## HgCd4STe4 [R3m, #160], fixed HgZn4STe4 cell
LDA results
calculated band gap: 0.0 eV

## Ba2InO4 [I4/mmm]
GGA-PBEsol results
volume: 17 Å³ per atom

## CdNSe3 [R-3, #148]
r2SCAN+D4 results
density of states within about 0.2 eV of the Fermi level: 0.172 states/eV per atom

## cubic BAs [F-43m, #216]
PET-OMat-S+D3(BJ) (machine-learned potential) results
mean lattice thermal conductivity at 300 K: 1102 W/(m K)
mean lattice thermal conductivity at 300 K with a single isotope of each element: 1244 W/(m K)
experiment: thermal conductivity = 1000 W/(m K) (zincblende, single crystal, grown by CVT with NH4I)

## Ag2HgSnS4 [I-42m], -0.5% uniaxial strain along [001]
vdW-DF2 results
volume: 28 Å³ per atom

## MgZr2O5 [Cmcm]
GGA-PBEsol results
remark: doubtful: two programs disagree under PBEsol
energy of formation: -3.3 eV per atom

## TaNb2AsP2 [Imm2, #44]
PET-OMAD-S (machine-learned potential) results
volume: 16 Å³ per atom

## Ta2Sn [I4/mmm, #139]
rSCAN results
density of states within about 0.2 eV of the Fermi level: 0.386 states/eV per atom
mean Fermi velocity: 5.463 10⁵ m/s

## Mg3SnSe4 [P4/mmm, #123], fixed Mg3SnS4 cell
GGA-PBEsol results
remark: without LO-TO splitting
top optical phonon: 326 cm⁻¹

## Mg3Ga2O6 [R3m, #160], -2.4% (0001) biaxial strain, out-of-plane dimension fixed
GW (G₀W₀@HSE06) results
calculated smallest direct gap: 5.695 eV

## MgZnGe2P4 [I-4]
GGA-PBEsol results
volume: 21 Å³ per atom

## TaW5 [Cmmm, #65]
HSE results
density of states within about 0.2 eV of the Fermi level: 0.261 states/eV per atom

## Mg2Pb3S5 [R-3m, #166], -2% [1-100] uniaxial strain
HSE results
volume: 23 Å³ per atom

## ZnSnF6 [R-3], +3% biaxial strain in the (0001) plane
r²SCAN results
lattice constant c: 13.71 Å
density: 4.464 g/cm³
mean distance to the nearest neighbour: 1.980 Å
shortest distance from Zn to its first shell of neighbours: 2.020 Å
longest distance from Zn to its first shell of neighbours: 2.020 Å
strain normal to the (0001) plane: -1.632 %
experiment: unstrained ZnSnF6 (R-3): a = 5.216, c = 13.801 Å (powder)

## CaAgTeI [R-3m, #166]
LDA results
lowest optical phonon at the zone centre (negative if imaginary): 22.90 cm⁻¹

## Hg2SeTe [P3m1, #156], ε = +2.25% along [1-100], all other strain components zero
GGA-PBEsol results
energy relative to the unstrained cell: 3.032 meV/atom
uniaxial stress, positive in tension: 1.371 GPa

## VMo2S5Se [P3m1, #156]
r2SCAN+D3(BJ) results
energy of formation: -1.0 eV per atom

## BaSrMgMoO6 [F-43m]
GGA-PBEsol results
lowest optical phonon at the zone centre (negative if imaginary): -66.77 cm⁻¹
mean electronic relative permittivity: 4.929
long-wavelength refractive index (mean over directions): 2.220
birefringence (extraordinary less ordinary index): 0.000

## ZrPtSn [F-43m, #216]
GGA-PBEsol results
energy of formation: -1.1 eV per atom

## Au5Si [P-62m]
GGA-PBEsol results
density: 16.79 g/cm³
mean distance to the nearest neighbour: 2.830 Å
lattice constant a: 4.953 Å
lattice constant c: 4.714 Å
mean distance from the Au site to its 12 nearest neighbours: 2.871 Å

## PbSi3CGe3 [Pmm2, #25]
GFN1-xTB (tight binding) results
volume: 21 Å³ per atom

## Ti5MoC3N3 [P3m1, #156]
HSE results
volume: 10 Å³ per atom

## NiGeN2 [P63/mmc, #194]
HSE results
lowest optical phonon at the zone centre (negative if imaginary): 63.88 cm⁻¹

## AuInPd2 [P4/mmm, #123]
vdW-DF2 results
remark: without LO-TO splitting
top optical phonon: 135 cm⁻¹

## 1T-NbTe2, at p = 0.5 GPa
optB88-vdW results
remark: without LO-TO splitting
top optical phonon: 245 cm⁻¹
experiment: NbTe2 (monoclinic distorted 1T, C2/m) at ambient pressure: highest zone-centre phonon = 254.1 cm⁻¹ (Raman spectroscopy)

## Pb2SeTe [P-6m2, #187]
HISS+SOC results
calculated band gap: 0.2 eV
experiment: PbSe0.5Te0.5 (alloy, Fm-3m): band gap = 0.3 eV (300 K, optical gap)

## Ti3AlC [Pm-3m, #221], +0.75% [110] uniaxial strain
r²SCAN results
volume: 15 Å³ per atom

## Sc6Bi3SbTe2 [C2, #5]
HSE results
energy of formation: -1.1 eV per atom

## Zr4HfRu [P4/mmm, #123]
r2SCAN+rVV10 results
volume: 21 Å³ per atom

## FeAlGe [P4/nmm, #129]
r²SCAN results
volume: 14 Å³ per atom

## MgCd2Hg2Se5 [Imm2, #44]
PET-OMAD-S (machine-learned potential) results
lowest optical phonon at the zone centre (negative if imaginary): 18.58 cm⁻¹
mean lattice thermal conductivity at 300 K: 0.903 W/(m K)
mean lattice thermal conductivity at 300 K with a single isotope of each element: 0.909 W/(m K)

## MgSe2 [C2/m, #12]
r²SCAN results
remark: doubtful: it relaxed to a cell whose proportions differ from the given one's by over 8%
energy of formation: -0.9 eV per atom